DFT results

1. FePt₂Ni (#123), (001)-plane biaxial strain: +0.75%: LDA mean density of states in a window of roughly ±0.2 eV centred on E_F 0.947 states/eV per atom, Fermi velocity averaged over the Fermi surface 3.004 10⁵ m/s, spin polarisation in the vicinity of the Fermi level -55.64 %, highest spin moment of any atom 3.068 μB
2. β-Li₃TaO₄: r2SCAN (remark: doubtful: the cell isn't fully relaxed) electron effective mass 1.61 m₀
3. Sc₃InGaN₅ (#44): HSE06 computed electronic band gap 2.14 eV
4. CsMnC₃N₃ (#225), -2.25% axial strain along [111] at fixed cross-section: OFR2 mean density of states in a window of roughly ±0.4 eV centred on E_F 0.221 states/eV per atom, spin polarisation in the vicinity of the Fermi level -97.56 %, highest spin moment of any atom 1.473 μB
5. Ta₂VWN₄ (#156), (0001)-plane biaxial strain: -2.4%: PBEsol cell volume per atom 9.6 Å³/atom
6. LaLuO₃ (#156), +1.5% strain applied along the [112̄0] axis: AM05 directionally averaged hole effective mass (harmonic mean) 1.105 m₀
7. MgHg3Se4 (Amm2): SevenNet-l3i5 (machine-learned potential) cell volume per atom 30.1 Å³/atom
8. theta-TaN (#187), under biaxial strain of -3.6% in the (101̄0) plane, other dimensions fixed: r2SCAN mean density of states in a window of roughly ±0.2 eV centred on E_F 0.022 states/eV per atom, elastic strain energy 88.58 meV/atom, direction-averaged in-plane stress σ_ip (positive for tension) -39.87 GPa
9. InAlCl₆ (#5): rev-vdW-DF2 G_VRH 10.35 GPa, Young's modulus E in the Hill approximation 26.38 GPa, ν_VRH 0.274
10. Ga2SSe2 (Cc): r2SCAN lowest optical phonon frequency at Γ (imaginary shown as negative) 61.41 cm^-1
11. orthorhombic YCrO₃, +1.6% strain applied along the [100] axis: LDA+U (remark: not the ground state) highest spin moment of any atom 2.795 μB; vs measured: unstrained YCrO3 (Pnma): ordered moment 2.96 μB (for Cr, 4.2 K)
12. HfSn4Se10 (P-3m1): r2SCAN+rVV10 a-axis length 3.812 angstrom, lattice constant c 31.22 angstrom, density 6.099 g/cm^3, average nearest-neighbour interatomic distance 2.705 angstrom
13. ZrAl3-type MnPd₃, (001)-plane biaxial strain: -1.5%: r2SCAN cell volume per atom 14.8 Å³/atom; vs measured: unstrained MnPd3 (I4/mmm): volume 14.83 Å³/atom (diffraction)
14. Mn₃N (#182): PBEsol+DMFT maximum PM-phase persistent d-shell moment 1.208 μB, highest instantaneous on-site magnetic moment of the d electrons 2.338 μB, mass enhancement m*/m 2.758
15. Y3TaO7 (Cmcm): r2SCAN directionally averaged hole effective mass (harmonic mean) 1.733 m₀
16. CoNi (R-3m): r2SCAN E_form 0.00 eV per atom
17. BaAu₂HfS₄ (#23): optB86b-vdW computed smallest direct gap 1.748 eV
18. Nb₂AgTe₄ (#156): rev-vdW-DF2 cell volume per atom 25.8 Å³/atom
19. Al₇P₂N₃Sb₂ (#8): PET-MAD-S 1.6 (machine-learned potential) bulk modulus 102 GPa
20. Ge₂AlTaO₆ (#148), R3̄ configuration, 100% heteroatomic pairs: HSE06 (remark: doubtful: it includes the strain energy of another functional's geometry) relative energy E_rel (reference: R3 ordering) 0.478 meV/atom
21. Cs₂Na₂HfSe₄ (#21), using the Cs₂Na₂HfTe₄ cell parameters: HSE06 computed smallest direct gap 3.323 eV
22. r-BN (#160), +4.5% shear, axes [11̄00] and [112̄0]: SCAN (remark: doubtful) directionally averaged hole effective mass (harmonic mean) 0.924 m₀
23. BaMg₂Si₂O₇ (#15), +1% strain applied along the [100] axis: HSE06 computed smallest direct gap 6.535 eV, directionally averaged hole effective mass (harmonic mean) 5.200 m₀
24. MgMoF₆ (#148): PBEsol cell volume per atom 15.1 Å³/atom